DFT results

Compound & Space group & System & Functional & Result & observed \\
\hline
CsRbHOCl & Cm & (010) surface, 8.6 Å film & GGA-PBEsol & calculated minimum vertical band gap 2.897 eV & - \\
CdSn2O2Br2 & C2/m & - & HSE & calculated minimum vertical band gap 2.873 eV; directionally averaged hole effective mass (harmonic mean) 1.070 m_0 & - \\
AgBSe2 & P-1 & sheet, 2 layers & PBEsol+D3(BJ) & calculated minimum vertical band gap 1.353 eV & - \\
As1 Ca2 Mg1 Sb1 & Cmc2₁, #36 & - & HSE & calculated minimum vertical band gap 1.789 eV & - \\
AgInZrTe3 & P21/m & - & r²SCAN & calculated minimum vertical band gap 0.264 eV & - \\
ZrSn2SSe5 & Cm & sheet, 2 layers & mBEEF & calculated minimum vertical band gap 1.133 eV & - \\
Al2 As1 Cu1 Se2(100) surface & I4̄m2, #119 & 3.9 Å film & vdW-DF2 & calculated minimum vertical band gap 0.775 eV & - \\
KAsSeO6 & P312 & - & HSE & calculated minimum vertical band gap 5.180 eV & - \\
Cu1 S1 Te1 Y1(010) surface & P2₁/c, #14 & 11.0 Å film & vdW-DF & calculated minimum vertical band gap 0.563 eV & - \\
chalcopyrite LiAlTe₂(110) surface & - & 11.2 Å film & r²SCAN & calculated minimum vertical band gap 2.550 eV & - \\
P1 Pd1 S1 & Pbcn, #60 & isolated sheet, 1 layer & r2SCAN+D3(BJ) & calculated minimum vertical band gap 1.563 eV & bulk P1 Pd1 S1 (Pbcn): band gap 1.4 eV (single crystal, 300 to 450 K, thermal gap, twice the activation energy, resistivity vs temperature) \\
Br5 Na2 Tl3 & - & (100)-oriented film, about 13 Å thick (on the ordered crystal's own axes), with In for the outermost Tl & HSE & calculated minimum vertical band gap 3.355 eV & - \\
SrAuP & P213 & (110) surface, 9.3 Å film & HSE & calculated minimum vertical band gap 1.232 eV & - \\
As1 F5 O1 Rb2 & I4mm, #107 & - & PBEsol+D3(BJ) & calculated minimum vertical band gap 3.672 eV & - \\
H1 I1 Se1 Zr1 & R3m, #160 & isolated sheet, 2 layers & r2SCAN+D3(BJ) & calculated minimum vertical band gap 0.565 eV & - \\
Bi1 O3 Y1(0001) surface & R3̄, #148 & 9.8 Å film & r²SCAN & calculated minimum vertical band gap 3.095 eV & Bi1 O3 Y1 (defective fluorite-type cubic, Fm-3m): smallest direct gap 3.6 eV (film, spectroscopic ellipsometry and optical transmission) \\
Sn3Ge2S2Se8 & Cm & - & r2SCAN+rVV10 & calculated minimum vertical band gap 0.571 eV & - \\
chalcopyrite AgGaS₂(110) surface & I4̄2d, #122 & 16.0 Å film & DFT-LDA & calculated minimum vertical band gap 1.341 eV & bulk AgGaS2 (chalcopyrite, I-42d): band gap 2.69 eV (300 K, direct) \\
MgTiO3 & P-1 & (100) surface, 5.0 Å film & HISS & calculated minimum vertical band gap 6.005 eV & bulk MgTiO3 (R-3): band gap 3.7 eV (298 K) \\
Pt1 S2 & Pbca, #61 & isolated sheet, 2 layers & sX-LDA & calculated minimum vertical band gap 2.501 eV & - \\
ordered InP₀.₇₅As₀.₂₅(112̄0) surface & R3m, #160 & 6.3 Å film & r²SCAN & calculated minimum vertical band gap 1.159 eV & - \\
Cu2 Ge1 Hg1 S3 Te1(010) surface & Cm, #8 & 7.9 Å film & optB88-vdW & calculated minimum vertical band gap 1.155 eV & - \\
B1 Cu1 Se2(010) surface & Pna2₁, #33 & 7.3 Å film & N12-SX & calculated minimum vertical band gap 2.677 eV & - \\
scheelite LuNbO₄ & - & - & HISS & calculated minimum vertical band gap 6.391 eV & - \\